Simulation summary

## CrF2 (P2_1/c), Ag_{Cr}, biaxial ε_∥ = -1.2% on (100), doping level 1/12
DFT-PBEsol results
length of lattice vector a: 3.517 Å
b lattice parameter: 4.615 Å
cell parameter along the c axis: 5.448 Å
average distance from the dopant site to its 4 nearest neighbors: 2.358 Å
volumetric strain based on volume per atom: 0.307 %

## TiSi2O6 (C2)
DFT-r2SCAN results
theoretical maximum gap around the Fermi energy: 4.612 eV
theoretical occupied-unoccupied gap: 4.612 eV

## rock-salt SeSn, Sn_{Se}^{×}, supercell of 32 atoms, under selenium-rich conditions
DFT-PBEsol results
remark: doubtful
formation enthalpy: 2.55 eV

## quartz (O2Si) (P3_221), (10-10)-oriented surface, d_slab = 7.1 Å
DFT-PBEsol results
remark: doubtful: the cell's symmetry or starting geometry may have kept it from a lower structure
average distance from each atom to its closest neighbor: 1.565 Å
slab thickness between the outermost nuclei: 6.188 Å
minimum interatomic distance: 1.537 Å

## RuIr (R-3m), In substituting for Ir, 1 in 16
DFT-PBE results
density of states within about 0.4 eV of the Fermi energy: 0.999 states/eV per atom

## Si11Sn (C2)
GFN1-xTB (tight binding) results
remark: doubtful: the gap is so narrow that the bands may be inverted
directionally averaged hole effective mass (harmonic mean): 0.274 m0

## CoAg (P-6m2), (11-20) surface, 6.7 Å film
DFT-PBE results
remark: doubtful: it includes the strain energy of another functional's geometry
specific surface energy: 1.14 J m⁻²

## CoTi, thin (110)-oriented layer, ca. 8 Å thick, outermost titanium exchanged for zirconium
DFT (LDA) results
density of states within about 0.2 eV of the Fermi energy: 0.790 states/eV per atom

## Ta4W2CN5 (Pm)
DFT-r2SCAN results
length of lattice vector a: 5.237 Å
b lattice parameter: 2.901 Å
cell parameter along the c axis: 8.952 Å

## (11-20)-oriented ordered InP0.4As0.6 surface (R3m), d_slab = 6.4 Å
DFT-PBEsol results
ionization energy: 5.02 eV

## ordered PbSi0.25Ge1.75 (P3m1)
DFT-PBE results
calculated density: 6.386 g/cc
average distance from each atom to its closest neighbor: 2.583 Å
length of lattice vector a: 4.344 Å
cell parameter along the c axis: 21.73 Å
mean separation ⟨d⟩ between germanium and its 4 closest neighbors: 2.642 Å
mean separation ⟨d⟩ between silicon and its 4 closest neighbors: 2.626 Å

## Sb2Se3 (Pnma), sheet, 1 layer
PBE0@PBE results
ionization energy: 5.83 eV
lab value: Sb2Se3 (orthorhombic, Pbnm setting, Pnma): ionisation energy 5.13 eV ((100) face, XPS valence band edge and secondary electron cut-off)

## BeZnO2 (I-42d), (110) surface, 6.0 Å film
DFT (LDA) results
ionization energy: 6.66 eV

## ZrOS (P213), Se substituting for S, 1 in 8
DFT-PBE results
length of lattice vector a: 5.761 Å
average distance from the dopant site to its 11 nearest neighbors: 2.982 Å
volumetric strain based on volume per atom: 0.862 %

## Na2LiN3O6 (Imm2)
SevenNet-l3i5 (machine-learned potential) results
formation energy from the elements: -0.90 eV per atom

## HfSe6TaZr, V_{Se}^{×} (next to 1 Hf and 2 Zr) in a sheet, 27-atom host supercell, chemical potentials taken from the elemental phases
PET-OMat-S (machine-learned potential) results
formation enthalpy: 2.51 eV

## Ga2BiSe4 (P4/nnc), neutral Ga vacancy (site 1 of 2), 28-atom cell
DFT-r2SCAN results
remark: doubtful: the cell's symmetry or starting geometry may have kept it from a lower structure
average outward movement of the atoms coordinating the defect site: 0.200 Å
maximum host-atom displacement: 0.681 Å

## (100)-oriented NbO4Ti surface (Cmmm), d_slab = 9.9 Å
DFT-PBEsol results
specific surface energy: 0.95 J m⁻²

## (11-20)-oriented ordered AlP0.5As0.5 surface (R3m), d_slab = 5.9 Å
DFT-PBEsol results
average distance from each atom to its closest neighbor: 2.368 Å
slab thickness between the outermost nuclei: 4.490 Å
minimum interatomic distance: 2.323 Å

## SbScSe2Te (R3m)
DFT (LDA) results
remark: doubtful: it includes the strain energy of another functional's geometry
formation energy from the elements: -0.83 eV per atom

## ordered Ge0.8Si0.2 (Imma), Si_{i}^{×}, supercell of 30 atoms, under silicon-rich conditions
DFT-PBE results
remark: doubtful: it includes the strain energy of another functional's geometry
formation enthalpy: 3.46 eV

## (11-20)-oriented ordered In0.5Al0.5N surface (P3m1), d_slab = 4.9 Å
PBE0@PBE results
E_vac − E_CBM: 3.78 eV

## CoMg2O4 (Fd-3m), Co_{Mg}^{×}, supercell size: 28 atoms
DFT-PBE results
remark: doubtful
total magnetization of the cell: 0.010 μ_B
largest single-site spin moment (m_max): 2.958 μ_B

## (11-20)-oriented Li2Pt surface (P6/mmm), d_slab = 12.5 Å
DFT-PBE results
work function: 3.51 eV

## InGa2AlO6 (Cm)
MACE-MPA-0 (machine-learned potential) results
formation energy from the elements: -2.20 eV per atom

## Ca3F8Mg (Pm-3m)
DFT-r2SCAN results
formation energy from the elements: -4.09 eV per atom

## phenacite-type Ge3N4, C_{N} (site 1 of 2), 12.5% C substitution
DFT-PBEsol results
total magnetization of the cell: 1 μ_B
largest single-site spin moment (m_max): 0.239 μ_B

## KCoMnAs2 (I-4m2), (100) surface, 3.8 Å film
PW91 results
remark: doubtful: it includes the strain energy of another functional's geometry
specific surface energy: 0.88 J m⁻²

## CaMg2Sb2, thin (0001)-oriented layer, ca. 8 Å thick, outermost magnesium exchanged for cadmium
DFT-PBEsol results
E_vac − E_CBM: 3.52 eV

## Ge2Pt, thin (100)-oriented layer, ca. 12 Å thick, outermost germanium exchanged for lead
rev-vdW-DF2 results
density of states within about 0.2 eV of the Fermi energy: 0.527 states/eV per atom

## (010)-oriented GeIrPtSi surface (Pmn2_1), d_slab = 11.0 Å
DFT-r2SCAN results
theoretical band gap E_g: 0.00 eV

## Ge2O6Sn (C2), Ge_{i}^{×}, 36-atom host supercell, chemical potentials taken from the elemental phases
DFT-PBEsol results
formation enthalpy: 1.18 eV